MoW2O8 (space group Amm2) / BLYP / density of states within about 0.4 eV of the Fermi level: 0.303 states/eV per atom
Ag2IrF6 (space group P-31m), Co substituting for Ag, 1 in 6 / PBEsol / substitution energy: -0.16 eV
TiNbCAs (space group P-3m1), neutral C-on-As antisite, 32-atom cell / r2SCAN+rVV10 / density of states within about 0.4 eV of the Fermi level: 0.289 states/eV per atom
KS5Ta (space group P21/c), neutral K vacancy defect (9-fold site), 56-atom cell, from the pure elements / HSE06 (remark: doubtful: it includes the strain energy of another functional's geometry) / formation energy: 3.89 eV
MoV(110) (space group Pm-3m), 8.6 Å film / vdW-DF3-opt2 / density of states within about 0.2 eV of the Fermi level: 0.974 states/eV per atom
RhNiCuZn (space group F-43m), (110) surface, 8.2 Å film / vdW-DF-cx (remark: doubtful: it includes the strain energy of another functional's geometry) / surface energy: 2.24 J/m2
lithium fluoride (LiF), neutral F vacancy defect, 32-atom cell / PBEsol / calculated widest gap near the Fermi level: 5.906 eV / calculated gap between filled and empty levels: 1.555 eV [lab value: undoped LiF (Fm-3m): band gap 13.7 eV (single crystal, optical absorption)]
potassium nitrite (KNO2) (space group P21/c) / HSE06 / lattice constant a: 4.583 Å / lattice constant b: 9.563 Å / lattice constant c: 7.303 Å / density: 1.888 g/cm³ / mean distance to the nearest neighbour: 1.631 Å / β of the conventional cell: 110.7 ° [lab value: a = 4.401, b = 9.597, c = 6.982 Å (neutron powder diffraction, on the paper's own axes); KNO2 (phase not stated): density 1.91 g/cm³ (298 K)]
IrMg2Zn2 (space group C2/c) / PBEsol / density of states within about 0.2 eV of the Fermi level: 0.375 states/eV per atom / shear modulus (Hill average): 40.99 GPa / Young's modulus (Hill average): 107.4 GPa / Poisson's ratio (Hill average): 0.310 / longitudinal speed of sound in a polycrystal: 4.309 km/s / transverse speed of sound in a polycrystal: 2.260 km/s
C2K2MgO6 (space group R-3m), Na at the Mg position, 1 in 4 / r²SCAN (remark: doubtful: the moment doesn't fit the electron count, so bands are partly filled on this k-mesh) / net spin moment of the cell: 0.776 μB / largest spin moment on one atom: 0.029 μB
Ca6VS4O4 (space group I4/mmm) / PBEsol (remark: doubtful: the cell and its end members may not have kept one structure) / energy of mixing from Ca6VO8 and Ca6VS8 in the Fm-3m structure: 239.7 meV/atom
Cu3NiSe8Zn2 (space group Imm2) / WC / density of states within about 0.4 eV of the Fermi level: 0.757 states/eV per atom
GeSi2 (space group Amm2), neutral Si vacancy (site 4 of 4), 36-atom cell, Ge-rich / r²SCAN / formation energy: 3.37 eV
Cu2Ta(11-20) (space group P6/mmm), 10.5 Å film / r²SCAN / surface energy: 2.43 J/m2
XA-type CoFe2Si, Ni at the Co position, 1 in 8 / r²SCAN / density of states within about 0.4 eV of the Fermi level: 0.455 states/eV per atom / spin polarisation near the Fermi level: 3.97 % / net spin moment of the cell: 41.74 μB / largest spin moment on one atom: 2.841 μB
kotulskite (PdTe) (space group P63/mmc), neutral Pd interstitial, 32-atom cell / r²SCAN / density of states within about 0.4 eV of the Fermi level: 0.514 states/eV per atom
Co2NiTa(0001) (space group R-3m), 18.5 Å film / r²SCAN / magnetic moment: 0.27 μB/atom
AsBr6CdTl (space group P312) / HSE06 / formation energy: -0.78 eV/atom
Ag4CeIn2Y (space group P4/mmm) / r²SCAN / density of states within about 0.4 eV of the Fermi level: 0.513 states/eV per atom / spin polarisation near the Fermi level: 26.82 % / largest spin moment on one atom: 0.951 μB
CuSb3Ti5 (space group P63/mcm), As at the Sb position, 1 in 12 / HSE06 / density of states within about 0.4 eV of the Fermi level: 0.479 states/eV per atom
C3GeHf4 (space group P63/mmc), neutral Hf vacancy defect (3-fold site), 48-atom cell, from the pure elements / r²SCAN (remark: doubtful) / formation energy: 5.39 eV
Y8Si3PTe4 (space group R-3m), neutral Te-on-Si antisite, 32-atom cell, from the pure elements / PET-OMat-S (machine-learned potential) / formation energy: -1.25 eV
HfNbSi6Ti(110) (space group Imm2), 9.1 Å film / MS-B86bl / density of states within about 0.2 eV of the Fermi level: 0.505 states/eV per atom
AsCuGeZr(100) (space group P4/nmm), 5.5 Å film / PBEsol / density of states within about 0.2 eV of the Fermi level: 0.666 states/eV per atom
NPdVZr2 (space group P4/mmm) / PBEsol / density of states within about 0.4 eV of the Fermi level: 0.855 states/eV per atom
F6Fr2LuRb (space group Fm-3m) / PET-MAD-S 1.6 (machine-learned potential) / volume: 22.8 Å³/atom
Br6Mg2Ni (space group C2/m), sheet, 2 layers / HSE06+D3 / largest spin moment on one atom: 1.614 μB
TiRh2Al8 (space group Immm), neutral Al vacancy (next to 7 Al, 3 Rh and 1 Ti), 33-atom cell, from the pure elements / HSE06 (remark: doubtful: it includes the strain energy of another functional's geometry) / formation energy: 2.41 eV
Ni2AuIn2 (space group P4/mbm), Pb substituting for In, 1 in 12 / r2SCAN+rVV10 / substitution energy: 0.67 eV
Ba2InTe4 (space group P21/m), neutral In vacancy, 28-atom cell / r²SCAN / mean outward shift of the defect site's first shell of neighbours: 0.097 Å / largest shift of a host atom: 0.433 Å
PbFCl-type cerium oxychloride, neutral interstitial Li atom, 24-atom cell, from the pure elements / SevenNet-0 (machine-learned potential) / formation energy: 1.25 eV
Ag6AsO8Sb (space group P23) / r²SCAN (remark: doubtful: the cell and its end members may not have kept one structure) / energy of mixing from Ag3AsO4 and Ag3SbO4 in the P-43n structure: 4.524 meV/atom